First-principles data

Q: What does r2SCAN ΔSCF on r2SCAN+rVV10 geometries give for a surface O atom (bonded to 3 Hf; 1.3 Å below the surface's top heavy atom; one of 3 alike) of OH-terminated m-HfO2(-111) (terminal OH: 2.3 nm⁻², bridging OH: 2.3 nm⁻²) (remark: its lab check passed, but had no case like this)?
A: The O 1s BE (vs. E_vac, one-point calibration to experiment) is 534.75 eV, the ΔEB(O 1s) relative to the substrate line is -0.46 eV, the initial-state part of BE(O 1s) − BE(substrate O 1s) is -0.49 eV and the O 1s final-state shift vs. the substrate line is 0.03 eV.

Task: estimate the detailed balance with unit sticking on rev-vdW-DF2 result for cyclo[C(CHCH3)CHCHCHCH]/RuAl(100) adsorption system (Al-terminated surface) (remark: this method missed its lab check on binding energies).
Answer: lg(k_des/s⁻¹) at T = 200 °C -9.2, lg(k_des/s⁻¹) at T = 300 °C -4.4 and lg(k_des/s⁻¹) at T = 400 °C -1.0

Task: estimate the DLPNO-CCSD(T)/CBS//B3LYP-D4 plus ωB97M-V/SMD solvation result for water attack on SiH(SiH3)2-H (a cluster analogue of silicon) with Si–H bond rupture in aqueous media (neat H₂O, direct path not via an adduct, 2 added explicit H₂O) (remark: this method missed its lab check).
Answer: Gibbs free energy barrier at 25 °C (largest rise from the reactants or any preceding minimum) 159.7 kJ mol⁻¹ and decadic logarithm of the Eyring–Polanyi rate per bond in s⁻¹ at 25 °C in neat water -15.2

Q: What does r2SCAN + SOC + Boltzmann transport with a constant mean free path give for cubic Laves phase Al2La (#227) (cell and coordinates from the r²SCAN meta-GGA) (remark: not checked against measurements)?
A: The relative resistivity change in a transverse magnetic field (orbital effect, averaged over three axes, B times mean free path of 100 T nm) is 1.7 %, the relative resistivity change in a transverse magnetic field (orbital effect, averaged over three axes, B times mean free path of 1000 T nm) is 39 %, the longitudinal orbital magnetoresistance Δρ/ρ at Bℓ = 100 T nm, averaged over three axes is 0.58 % and the longitudinal orbital magnetoresistance Δρ/ρ at Bℓ = 1000 T nm, averaged over three axes is 14 %.

Task: estimate the r2SCAN ΔSCF result for a Ga atom (with a share of the trapped electrons; neighbours O at 1.85, 1.93 and 1.94 Å; nearest metal In at 2.71 Å; 1.51 Å from the defect) at an O vacancy (charge 0; the missing O was bonded to 1 In and 2 Ga; nearest metals Ga at 1.5 Å, In at 1.9 Å, Ga at 2.4 Å, Ga at 2.7 Å and Ga at 3.5 Å) in amorphous In-Ga mixed oxide with a molar In-to-Ga ratio of 3:1 (remark: not checked against measurements; a learned potential made the glass).
Answer: Ga 2p BE shift vs. mean Ga BE of the defect-free film -0.64 eV

Q: What does HSE06-D3(BJ)//r2SCAN+rVV10 give for the reaction Zr* + F* + C2H6(g) → Zr(C2H5)* + HF(g) at a top Zr atom (originally bonded to already come out onto the surface, 6.4 Å from its site, and has 6 F) on fluorinated monoclinic ZrO2(-111), with 18.0 F per nm² (in a rebuilt form of the surface, 1.33 nm² cell) (remark: not checked against measurements; includes a rearrangement of the surface; the surface has many rebuilt forms, and lower ones may exist; the surface is metastable, as it has a lower form)?
A: The ligand uptake energy (negative = exothermic) is 2.42 eV.

Measurements on YCo2Si2 (I4/mmm) find a = 3.888, c = 9.734 Å (powder, X-ray diffraction).
Q: What does DFT-r2SCAN give for YCo2Si2 (I4/mmm)?
A: The unit-cell parameter a is 3.8525 Å and the lattice constant c is 9.7246 Å.

Task: estimate the DFT-r2SCAN result for B on Si's site next to interstitial H in alpha-quartz SiO2 (P3221) (charge 0).
Answer: mean QTAIM charge q(Si) of 2 atoms 4.1 Å from the centre of the defect 3.23 e, Bader charge on a single O atom at 4.2 Å from the defect centre -1.61 e and Bader charge on a single O atom at 5.2 Å from the defect centre -1.61 e

Task: estimate the DD-r2SCAN result for Au at an interstitial site in α-Al2O3 (M_tot = 0 μ_B at q = +5, M_tot = 1 μ_B at q = +4) (remark: the same atoms are lower as another defect; one charge is never the lowest (negative U); an unsure charge correction; such values missed their lab check).
Answer: reorganisation energy λ for q = +5, starting at the q = +4 equilibrium geometry 1.58 eV, electron–phonon coupling strength (Huang–Rhys factor) in charge state +5, from the geometry of charge state +4 21, 1D effective phonon energy ħΩ, charge +5, +5/+4 CCD 69 meV, reorganisation energy λ for q = +4, starting at the q = +5 equilibrium geometry 1.71 eV, electron–phonon coupling strength (Huang–Rhys factor) in charge state +4, from the geometry of charge state +5 25 and 1D effective phonon energy ħΩ, charge +4, +5/+4 CCD 63 meV

Task: estimate the LAK with a full core hole on r2SCAN geometries result for an O atom (neighbours Zn at 1.84 Å (which has 3 O), Zn at 2.01 Å (4 O), Zn at 2.08 Å (4 O), Zn at 2.35 Å (5 O); 3.54 Å from the defect) at an O vacancy (charge +2; the missing O was bonded to 1 In and 3 Zn; nearest metals In at 2.1 Å, Zn at 2.3 Å, Zn at 2.7 Å, Zn at 3.1 Å and Zn at 3.2 Å) in amorphous In-Zn mixed oxide with a molar In-to-Zn ratio of 1:3 (convolved with a 1 eV broadening function, energies calibrated on the observed peak of ZnO) (remark: such values missed their lab check; a learned potential made the glass).
Answer: oxygen K-edge XAS onset (0.25 Mb cross-section threshold) 531.08 eV, spectral centroid Ec of the oxygen K-edge absorption in the range 528 to 548 eV 538.37 eV, O K-edge NEXAFS peak position (1st of 4) 534.0 eV, O K-edge XAS peak position (peak 2 of 4) 537.7 eV, oxygen K-edge NEXAFS peak position (3rd peak out of 4) 541.4 eV and position of the 4th of 4 absorption peaks at the O K edge 545.2 eV

Task: estimate the r2SCAN + SOC result for SrAu3Al2 (Pnma) (r2SCAN structure, axes b < c < a).
Answer: ρ₀λ product along a (constant mean free path approximation) 31.7 ×10⁻¹⁶ Ω m², ρ₀λ product along b (constant mean free path approximation) 25.0 ×10⁻¹⁶ Ω m², product of bulk resistivity and electron mean free path for current along c, with constant mean free path 26.6 ×10⁻¹⁶ Ω m² and resistivity scaling figure of merit ρλ (constant-λ approximation, from orientation-averaged σ) 27.5 ×10⁻¹⁶ Ω m²

Task: estimate the r2SCAN+rVV10 result for S/Ni(100) with 1.0 S atoms nm⁻² adsorbed on the originally clean surface (A = 0.96 nm² per surface cell) (remark: this method missed its lab check on level shifts).
Answer: work function 5.13 eV and Φ(modified) − Φ(unmodified) 0.07 eV